We ran PET-OMat-S (machine-learned potential) on ZrNiGe in P4/nmm and found that its atomic volume is 16.0 Å³ per atom. When Sr2ZnGe2OS6 in P-421m is calculated with SevenNet-0 (machine-learned potential), the atomic volume is 23.7 Å³ per atom. In experiments on Sr2ZnGe2OS6 (P-421m), the volume is 22.92 Å³/atom (293 K, diffraction). When In₃Ir₂Ti₃ in P6̄2m is calculated with PET-MAD-S 1.6 (machine-learned potential), the atomic volume is 17.7 Å³ per atom. We ran r²SCAN+D3(BJ) on AsSe₂ in C2/m and found that its atomic volume is 25.5 Å³ per atom. We ran LDA on WMoO₆ in P4mm and found that its atomic volume is 13.6 Å³ per atom. When TiTaPt2AlCu3 in Pmm2 is calculated with r2SCAN, the atomic volume is 14.3 Å³ per atom. We ran PBEsol on rubidium hexafluororuthenate(V) in R3̄m and found that its atomic volume is 16.7 Å³ per atom. We ran PBEsol on Pb₆TeSe₃Br₄ in P1 and found that its atomic volume is 34.2 Å³ per atom.